## CuV2O6 [P-1]
HISS results
largest local magnetic moment (spin contribution): 0.800 μB
experiment: ordered moment = 0.72 μB (for Cu, assuming one of two possible magnetic structures, extrapolated to 0 K, by neutron diffraction, on a powder)

## Rb2MnBr4 [I4/mmm]
DFT (PBEsol) results
remark: not the ground state
largest local magnetic moment (spin contribution): 4.397 μB
magnetocrystalline anisotropy per atom (positive favours an easy axis over an easy plane): -0.020 meV per atom
MCA energy density (+ easy axis, − easy plane): -0.098 MJ/m³
mL (most magnetic element): 0.009 μB

## BaEuCu2Se2F2 [P4mm], ε_biax = +2% in the (001) plane
mBEEF results
largest local magnetic moment (spin contribution): 6.746 μB

## Ru6CoNi3 [P4mm], ε_biax = -1.2% in the (001) plane
DFT (PBEsol) results
remark: doubtful
largest local magnetic moment (spin contribution): 0.732 μB

## Ag2UF6 [P-62m]
HISS results
largest local magnetic moment (spin contribution): 1.702 μB

## EuFCl [P4/nmm], +2% uniaxial strain along [001]
r2SCANh results
largest local magnetic moment (spin contribution): 6.624 μB

## HCoOCl [P63mc], all spins aligned parallel
HSE06 hybrid DFT results
largest local magnetic moment (spin contribution): 2.574 μB

## SnReSSe3 [Pm]
r2SCAN+rVV10 results
remark: doubtful
largest local magnetic moment (spin contribution): 1.306 μB

## Na2OsRuF12 [C2]
r2SCAN meta-GGA results
largest local magnetic moment (spin contribution): 2.284 μB

## SnVS2Se2 [P-3m1]
HSE06 hybrid DFT results
largest local magnetic moment (spin contribution): 1.395 μB

## C4H12Br4FeAs [F-43m]
revPBE0 results
largest local magnetic moment (spin contribution): 3.959 μB

## ordered Mg2Hf0.5Zr0.5FeRh4 [I4/mmm]
r2SCAN meta-GGA results
largest local magnetic moment (spin contribution): 3.429 μB

## Co2Zn2Ni3 [R3m]
DFT (PBEsol) results
largest local magnetic moment (spin contribution): 1.694 μB

## C14H22CuN4 [P-1], under an applied pressure of 1 GPa
optB88-vdW+U results
largest local magnetic moment (spin contribution): 0.584 μB

## PbCr2O5 [P21/m]
WC results
remark: not the ground state
largest local magnetic moment (spin contribution): 1.778 μB

## Fe4N3 [I4/mmm], spin-polarized, FM
HSE06 hybrid DFT results
largest local magnetic moment (spin contribution): 3.428 μB

## defect chalcopyrite MnGa2Se4, ↑↑↓↓ spin order
HSE06 hybrid DFT results
largest local magnetic moment (spin contribution): 4.437 μB
E − E(FM start): -1.198 meV per Mn atom
experiment: MnGa2Se4 (I-4): ordered moment = 4.8 μB (for Mn, neutron powder diffraction at 4.2 and 3 K)

## CrAs2 [Pnn2], under an applied pressure of 10 GPa
N12 results
largest local magnetic moment (spin contribution): 1.596 μB

## EuCuSF [P4/nmm]
TASK results
largest local magnetic moment (spin contribution): 6.604 μB

## Cs4IrS4 [C2/m]
r2SCAN+D3(BJ) results
remark: not the ground state
largest local magnetic moment (spin contribution): 1.369 μB

## NaNdO2 [R-3m], under an applied pressure of 9 GPa
HSE06 hybrid DFT results
largest local magnetic moment (spin contribution): 2.825 μB

## γ-MnS, under an applied pressure of 0.5 GPa
mBEEF results
remark: not the ground state
largest local magnetic moment (spin contribution): 4.518 μB
experiment: MnS (wurtzite, P63mc) at ambient pressure: ordered moment = 5 μB (for Mn)

## C14H8CuN6O2 [P-1], at 3 GPa
rVV10 results
largest local magnetic moment (spin contribution): 0.485 μB

## MnTiCl6 [R-3], +3.38% shear strain between [11-20] and [0001]
HSE06 hybrid DFT results
largest local magnetic moment (spin contribution): 4.573 μB
strain energy Es: 1.903 meV per atom
shear stress: 0.758 GPa